{"compound": "trigonal Al1 As1 In1 P1", "space_group": "P3m1, No. 156", "system": "-0.75% biaxial strain parallel to (0001)", "method": "PBEsol on HSE06 bands + SOC", "electron mobility averaged over all directions at 300 K [cm² V⁻¹ s⁻¹]": 192.4, "average electron mobility μe parallel to the strain plane at 300 K [cm² V⁻¹ s⁻¹]": 190.1, "electron mobility perpendicular to the strained plane at 300 K [cm² V⁻¹ s⁻¹]": 197.0, "300 K hole mobility μp, avg. over crystal directions [cm² V⁻¹ s⁻¹]": 206.4, "μp (∥ strained plane, avg., 300 K) [cm² V⁻¹ s⁻¹]": 254.6, "μp normal to the strained plane at 300 K [cm² V⁻¹ s⁻¹]": 109.8}
{"compound": "wurtzite BN", "system": "-3.6% biaxial strain parallel to (10-10)", "method": "PBEsol on HSE06 bands + SOC", "electron mobility averaged over all directions at 300 K [cm² V⁻¹ s⁻¹]": 4950, "average electron mobility μe parallel to the strain plane at 300 K [cm² V⁻¹ s⁻¹]": 5679, "electron mobility perpendicular to the strained plane at 300 K [cm² V⁻¹ s⁻¹]": 3494, "300 K hole mobility μp, avg. over crystal directions [cm² V⁻¹ s⁻¹]": 1232, "μp (∥ strained plane, avg., 300 K) [cm² V⁻¹ s⁻¹]": 1554, "μp normal to the strained plane at 300 K [cm² V⁻¹ s⁻¹]": 587.6, "lab value": "unstrained BN (cubic, F-43m): electron mobility 200 cm²/(V s) (300 K), hole mobility 500 cm²/(V s) (300 K)"}
{"compound": "zincblende BeS", "system": "-3% uniaxial deformation along [111]", "method": "PBEsol on HSE06 bands + SOC", "electron mobility averaged over all directions at 300 K [cm² V⁻¹ s⁻¹]": 619.5, "longitudinal electron mobility (parallel to stress, 300 K) [cm² V⁻¹ s⁻¹]": 586.2, "μn (⊥ stress, avg., 300 K) [cm² V⁻¹ s⁻¹]": 636.1, "300 K hole mobility μp, avg. over crystal directions [cm² V⁻¹ s⁻¹]": 332.5, "hole mobility parallel to the applied stress at 300 K [cm² V⁻¹ s⁻¹]": 669.7, "mean hole mobility transverse to the applied stress at 300 K [cm² V⁻¹ s⁻¹]": 163.9}
{"compound": "antiperovskite Sr3NSb", "space_group": "Pm-3m", "method": "PBEsol on HSE06 bands + SOC", "electron mobility averaged over all directions at 300 K [cm² V⁻¹ s⁻¹]": 142.4, "300 K hole mobility μp, avg. over crystal directions [cm² V⁻¹ s⁻¹]": 148.3}
{"compound": "zincblende CdTe", "system": "+3.6% biaxial strain parallel to (001)", "method": "PBEsol on HSE06 bands + SOC", "electron mobility averaged over all directions at 300 K [cm² V⁻¹ s⁻¹]": 1281, "average electron mobility μe parallel to the strain plane at 300 K [cm² V⁻¹ s⁻¹]": 1269, "electron mobility perpendicular to the strained plane at 300 K [cm² V⁻¹ s⁻¹]": 1304, "300 K hole mobility μp, avg. over crystal directions [cm² V⁻¹ s⁻¹]": 167.4, "μp (∥ strained plane, avg., 300 K) [cm² V⁻¹ s⁻¹]": 130.1, "μp normal to the strained plane at 300 K [cm² V⁻¹ s⁻¹]": 242.0, "lab value": "unstrained CdTe (F-43m): electron mobility 1050 cm²/(V s) (295 K), hole mobility 100 cm²/(V s) (295 K)"}
{"compound": "trigonal Ge1 Mg1 N2", "space_group": "P3m1, No. 156", "system": "-1.5% biaxial strain parallel to (0001)", "method": "PBEsol on HSE06 bands + SOC", "electron mobility averaged over all directions at 300 K [cm² V⁻¹ s⁻¹]": 576.6, "average electron mobility μe parallel to the strain plane at 300 K [cm² V⁻¹ s⁻¹]": 618.0, "electron mobility perpendicular to the strained plane at 300 K [cm² V⁻¹ s⁻¹]": 494.0}
{"compound": "2H-SnS2", "space_group": "P-3m1", "system": "-1.5% uniaxial strain along [1-100]", "method": "PBEsol on HSE06 bands + SOC", "electron mobility averaged over all directions at 300 K [cm² V⁻¹ s⁻¹]": 94.50, "longitudinal electron mobility (parallel to stress, 300 K) [cm² V⁻¹ s⁻¹]": 58.83, "μn (⊥ stress, avg., 300 K) [cm² V⁻¹ s⁻¹]": 112.3, "300 K hole mobility μp, avg. over crystal directions [cm² V⁻¹ s⁻¹]": 14.71, "hole mobility parallel to the applied stress at 300 K [cm² V⁻¹ s⁻¹]": 7.778, "mean hole mobility transverse to the applied stress at 300 K [cm² V⁻¹ s⁻¹]": 18.18, "lab value": "SnS2 (P-3m1): electron mobility 18 cm²/(V s) (Hall mobility, n-type)"}
{"compound": "wurtzite ZnO", "space_group": "P63mc", "system": "+3.6% biaxial strain in the (0001) plane", "method": "PBEsol on HSE06 bands + SOC", "electron mobility averaged over all directions at 300 K [cm² V⁻¹ s⁻¹]": 278.4, "average electron mobility μe parallel to the strain plane at 300 K [cm² V⁻¹ s⁻¹]": 319.2, "electron mobility perpendicular to the strained plane at 300 K [cm² V⁻¹ s⁻¹]": 196.9, "lab value": "unstrained ZnO (adamantine, P63mc): electron mobility 200 cm²/(V s) (300 K, Hall mobility)"}
{"compound": "antifluorite Li2Te", "space_group": "Fm-3m, No. 225", "method": "PBEsol on HSE06 bands + SOC", "electron mobility averaged over all directions at 300 K [cm² V⁻¹ s⁻¹]": 125.7, "300 K hole mobility μp, avg. over crystal directions [cm² V⁻¹ s⁻¹]": 49.40}
{"compound": "zinc-blende AlAs", "space_group": "F-43m", "system": "+1.5% uniaxial strain along [111]", "method": "PBEsol on HSE06 bands + SOC", "electron mobility averaged over all directions at 300 K [cm² V⁻¹ s⁻¹]": 427.3, "longitudinal electron mobility (parallel to stress, 300 K) [cm² V⁻¹ s⁻¹]": 480.1, "μn (⊥ stress, avg., 300 K) [cm² V⁻¹ s⁻¹]": 400.9, "300 K hole mobility μp, avg. over crystal directions [cm² V⁻¹ s⁻¹]": 270.9, "hole mobility parallel to the applied stress at 300 K [cm² V⁻¹ s⁻¹]": 97.22, "mean hole mobility transverse to the applied stress at 300 K [cm² V⁻¹ s⁻¹]": 357.7, "lab value": "unstrained AlAs (F-43m): hole mobility 105 cm²/(V s) (300 K, Hall mobility, relatively pure samples); unstrained AlAs (zincblende, F-43m): electron mobility 294 cm²/(V s)"}
{"compound": "Al2PSb", "space_group": "P-4m2", "system": "+1.5% uniaxial strain along [001]", "method": "PBEsol on HSE06 bands + SOC", "remark": "doubtful", "electron mobility averaged over all directions at 300 K [cm² V⁻¹ s⁻¹]": 664.0, "longitudinal electron mobility (parallel to stress, 300 K) [cm² V⁻¹ s⁻¹]": 955.9, "μn (⊥ stress, avg., 300 K) [cm² V⁻¹ s⁻¹]": 518.1, "300 K hole mobility μp, avg. over crystal directions [cm² V⁻¹ s⁻¹]": 663.7, "hole mobility parallel to the applied stress at 300 K [cm² V⁻¹ s⁻¹]": 439.5}
{"compound": "trigonal Al2 Ga1 N3", "space_group": "P-3m1, No. 164", "method": "PBEsol on HSE06 bands + SOC", "electron mobility averaged over all directions at 300 K [cm² V⁻¹ s⁻¹]": 502.4, "300 K electron mobility parallel to the basal plane [cm² V⁻¹ s⁻¹]": 485.4, "μn (∥ c, T = 300 K) [cm² V⁻¹ s⁻¹]": 536.3}